First-principles data

tetragonal LaFeCN (space group P4/nmm, No. 129), pressure: 10 GPa
functional: r²SCAN
a: 3.570 Å
lattice constant c: 7.296 Å
ρ: 7.885 g/cm^3
average nearest-neighbour interatomic distance: 1.867 Å
shortest Fe nearest-neighbour distance: 2.031 Å
maximum distance from Fe to its first-shell neighbors: 2.031 Å

monoclinic AsS (space group C2/c, No. 15), pressure: 4.5 GPa
functional: rev-vdW-DF2
a: 9.472 Å
length of lattice vector b: 8.321 Å
lattice constant c: 8.713 Å
ρ: 4.269 g/cm^3
average nearest-neighbour interatomic distance: 2.275 Å
shortest As nearest-neighbour distance: 2.271 Å
observed: AsS (C2/c): a = 9.958, b = 9.311, c = 8.867 Å (single crystal, single-crystal X-ray diffraction, on the paper's own axes); AsS (realgar, P21/c) at ambient pressure: density = 3.56 g/cm³

trigonal Zr₂Nb₃CrN₆ (space group P3m1, No. 156), in the ferromagnetic phase
functional: GGA-PBEsol
a: 3.118 Å
lattice constant c: 15.04 Å
ρ: 7.834 g/cm^3
average nearest-neighbour interatomic distance: 2.173 Å

C2H6Zn (space group P21/c)
functional: r2SCAN+rVV10
a: 3.826 Å
length of lattice vector b: 6.656 Å
lattice constant c: 7.411 Å
ρ: 1.915 g/cm^3
average nearest-neighbour interatomic distance: 1.187 Å
cell angle beta (conventional cell): 118.7 degrees
observed: a = 7.457 Å (single crystal, 150 K, single-crystal X-ray diffraction, on the paper's own axes)

infinite-layer CaCoO₂ (space group P4/mmm, No. 123), pressure: 4 GPa
functional: r²SCAN
a: 3.790 Å
lattice constant c: 3.131 Å
ρ: 4.836 g/cm^3
average nearest-neighbour interatomic distance: 2.036 Å
mean distance between the cobalt site and the 4 closest atoms: 1.895 Å

hexagonal HfNi₆Ge₆ (space group P6/mmm, No. 191), biaxial ε_∥ = -0.75%, (0001) plane
functional: r²SCAN
a: 5.030 Å
lattice constant c: 7.752 Å
ρ: 9.447 g/cm^3
average nearest-neighbour interatomic distance: 2.446 Å
shortest Ni nearest-neighbour distance: 2.420 Å
maximum distance from Ni to its first-shell neighbors: 2.611 Å

trigonal W₂Si (space group P3̄1m, No. 162), biaxial ε_∥ = -2%, (0001) plane
functional: r²SCAN
a: 5.723 Å
lattice constant c: 5.560 Å
ρ: 12.50 g/cm^3
average nearest-neighbour interatomic distance: 2.439 Å
shortest W nearest-neighbour distance: 2.420 Å
maximum distance from W to its first-shell neighbors: 2.490 Å

orthorhombic SO₂ (space group Aea2, No. 41), uniaxial [100] strain of -0.8%
functional: HSE06+D3
a: 6.050 Å
length of lattice vector b: 5.964 Å
ρ: 1.873 g/cm^3
average nearest-neighbour interatomic distance: 1.423 Å
shortest O nearest-neighbour distance: 1.423 Å
maximum distance from O to its first-shell neighbors: 1.423 Å
observed: SO2 (Aea2): a = 6.07, b = 5.94, c = 6.14 Å (143 K, diffraction, on the paper's own axes); unstrained SO2 (phase not stated): density = 1.928 g/cm³ (82 K)

In2Al5As4P3 (space group R3m), at 0.5 GPa
functional: HSE
a: 4.024 Å
lattice constant c: 69.23 Å
ρ: 3.885 g/cm^3
average nearest-neighbour interatomic distance: 2.446 Å
shortest Al nearest-neighbour distance: 2.368 Å
maximum distance from Al to its first-shell neighbors: 2.462 Å

Rh3NiGa2 (space group P-3m1), -3% uniaxial strain along [1-100]
functional: r²SCAN
a: 4.126 Å
lattice constant c: 5.204 Å
ρ: 10.75 g/cm^3
average nearest-neighbour interatomic distance: 2.504 Å
shortest Rh nearest-neighbour distance: 2.484 Å
maximum distance from Rh to its first-shell neighbors: 3.049 Å

Li5HF4 (space group R-3m)
functional: HSE
a: 2.833 Å
lattice constant c: 34.81 Å
ρ: 2.300 g/cm^3
average nearest-neighbour interatomic distance: 2.004 Å
shortest Li nearest-neighbour distance: 2.000 Å
maximum distance from Li to its first-shell neighbors: 2.015 Å

monoclinic Y₂WO₆ (space group C2/m, No. 12)
functional: r²SCAN
a: 15.88 Å
length of lattice vector b: 3.750 Å
lattice constant c: 8.182 Å
ρ: 6.438 g/cm^3
average nearest-neighbour interatomic distance: 2.025 Å
cell angle beta (conventional cell): 104.3 degrees
observed: Y2WO6 (P21/m): density = 6.63 g/cm³

monoclinic Sn₂Ta₂O₇ (space group C2/m, No. 12), biaxial ε_∥ = +3%, (001) plane
functional: r²SCAN
a: 8.390 Å
length of lattice vector b: 7.095 Å
lattice constant c: 5.336 Å
ρ: 7.453 g/cm^3
average nearest-neighbour interatomic distance: 1.947 Å
shortest Ta nearest-neighbour distance: 1.868 Å
observed: unstrained Sn2Ta2O7 (sukulaite, Fd-3m): density = 8.33 g/cm³ (synthetic)

trigonal ordered In₀.₅Al₀.₅S₀.₂₅Te₀.₇₅ (space group P3m1, No. 156), biaxial ε_∥ = +2%, (0001) plane
functional: HSE06+D3
a: 4.167 Å
lattice constant c: 17.27 Å
ρ: 4.466 g/cm^3
average nearest-neighbour interatomic distance: 2.661 Å
shortest S nearest-neighbour distance: 2.596 Å
maximum distance from S to its first-shell neighbors: 2.596 Å

trigonal Mo₂Pt₃ (space group P3m1, No. 156), pressure: 12 GPa
functional: GGA-PBEsol
a: 2.737 Å
lattice constant c: 22.39 Å
ρ: 17.77 g/cm^3
average nearest-neighbour interatomic distance: 2.680 Å
mean distance between the platinum site and the 12 closest atoms: 2.743 Å

GaVO4 (space group Pnc2)
functional: GGA-PBEsol
a: 4.773 Å
length of lattice vector b: 4.403 Å
lattice constant c: 5.567 Å
ρ: 5.242 g/cm^3
average nearest-neighbour interatomic distance: 1.797 Å

triclinic C₉H₅N (space group P1̄, No. 2), pressure: 2 GPa
functional: r2SCAN+D3(BJ)
a: 3.546 Å
length of lattice vector b: 8.412 Å
lattice constant c: 10.02 Å
ρ: 1.482 g/cm^3
average nearest-neighbour interatomic distance: 1.146 Å
shortest C nearest-neighbour distance: 1.079 Å

Ti2CrCN2 (space group Fmm2), at 8 GPa
functional: r²SCAN
a: 4.197 Å
length of lattice vector b: 4.198 Å
lattice constant c: 12.54 Å
ρ: 5.645 g/cm^3
average nearest-neighbour interatomic distance: 2.062 Å
shortest Ti nearest-neighbour distance: 2.060 Å

BaAg2HfTeS2Se (space group P1)
functional: GGA-PBEsol
a: 6.476 Å
length of lattice vector b: 6.514 Å
lattice constant c: 6.543 Å
ρ: 6.244 g/cm^3
average nearest-neighbour interatomic distance: 2.589 Å

orthorhombic IrIn₂BiO₈ (space group Cmmm, No. 65)
functional: r²SCAN
a: 6.746 Å
length of lattice vector b: 6.927 Å
lattice constant c: 6.558 Å
ρ: 8.224 g/cm^3
average nearest-neighbour interatomic distance: 2.016 Å

hexagonal CeCuPb (space group P6₃/mmc, No. 194)
functional: GGA-PBEsol
a: 4.624 Å
lattice constant c: 7.438 Å
ρ: 9.908 g/cm^3
average nearest-neighbour interatomic distance: 2.864 Å

monoclinic YScO₄ (space group Cm, No. 8), biaxial ε_∥ = +1%, (001) plane
functional: HSE
a: 6.758 Å
length of lattice vector b: 3.579 Å
lattice constant c: 5.889 Å
ρ: 4.638 g/cm^3
average nearest-neighbour interatomic distance: 1.916 Å
shortest O nearest-neighbour distance: 1.447 Å

monoclinic MnVB₆ (space group Cm, No. 8)
functional: r²SCAN
a: 7.445 Å
length of lattice vector b: 2.957 Å
lattice constant c: 5.843 Å
ρ: 4.710 g/cm^3
average nearest-neighbour interatomic distance: 1.820 Å
cell angle beta (conventional cell): 110.6 degrees

tetragonal NaGaTe₂ (space group P4̄m2, No. 115), biaxial ε_∥ = +1%, (001) plane
functional: HSE
a: 4.332 Å
lattice constant c: 7.403 Å
ρ: 4.160 g/cm^3
average nearest-neighbour interatomic distance: 2.759 Å
shortest Te nearest-neighbour distance: 2.659 Å
maximum distance from Te to its first-shell neighbors: 2.659 Å

orthorhombic Cu₃InO₆ (space group Cmmm, No. 65)
functional: GGA-PBEsol
a: 6.816 Å
length of lattice vector b: 9.602 Å
lattice constant c: 3.173 Å
ρ: 6.420 g/cm^3
average nearest-neighbour interatomic distance: 1.899 Å

cubic Au₂Sn₃Pb (space group Pn3̄m, No. 224)
functional: r²SCAN
a: 6.784 Å
ρ: 10.18 g/cm^3
average nearest-neighbour interatomic distance: 2.937 Å

tetragonal ordered In₀.₂Sc₀.₈N (space group I4/m, No. 87), biaxial ε_∥ = +1.5%, (001) plane
functional: r²SCAN
a: 7.295 Å
lattice constant c: 4.493 Å
ρ: 5.065 g/cm^3
average nearest-neighbour interatomic distance: 2.232 Å
shortest In nearest-neighbour distance: 2.246 Å
maximum distance from In to its first-shell neighbors: 2.385 Å

monoclinic Sr₂CaMgCu₄Sb₄ (space group C2/m, No. 12)
functional: r²SCAN
a: 18.23 Å
length of lattice vector b: 4.449 Å
lattice constant c: 7.726 Å
ρ: 5.722 g/cm^3
average nearest-neighbour interatomic distance: 2.781 Å
cell angle beta (conventional cell): 114.7 degrees

orthorhombic CrRhTe (space group Cmcm, No. 63), pressure: 4 GPa
functional: rVV10
a: 3.783 Å
length of lattice vector b: 15.88 Å
lattice constant c: 3.855 Å
ρ: 8.105 g/cm^3
average nearest-neighbour interatomic distance: 2.502 Å
mean distance between the rhodium site and the 10 closest atoms: 2.641 Å

MnP-type NiGe, uniaxial [001] strain of -0.5%
functional: r²SCAN
a: 5.330 Å
length of lattice vector b: 3.441 Å
lattice constant c: 5.779 Å
ρ: 8.230 g/cm^3
average nearest-neighbour interatomic distance: 2.323 Å
shortest Ni nearest-neighbour distance: 2.323 Å
observed: NiGe (Pnma): a = 5.381, b = 3.428, c = 5.811 Å (on the paper's own axes)

rhombohedral ordered Ge₁.₅Si₁.₅C₄ (space group R3m, No. 160)
functional: r²SCAN
a: 3.094 Å
lattice constant c: 52.96 Å
ρ: 4.518 g/cm^3
average nearest-neighbour interatomic distance: 1.848 Å

cubic Mn3Ga (space group Fm-3m)
functional: GGA-PBEsol
a: 5.725 Å
ρ: 8.304 g/cm^3
average nearest-neighbour interatomic distance: 2.479 Å
shortest Ga nearest-neighbour distance: 2.479 Å
maximum distance from Ga to its first-shell neighbors: 2.479 Å
observed: Mn3Ga (D0_3, Fm-3m): a = 5.91 Å (cubic, out-of-plane parameter, film on V (001)); Mn3Ga (tetragonal, I4/mmm): density = 7184 kg/m³, or 7.184 g/cm³ (300 K, from X-ray cell)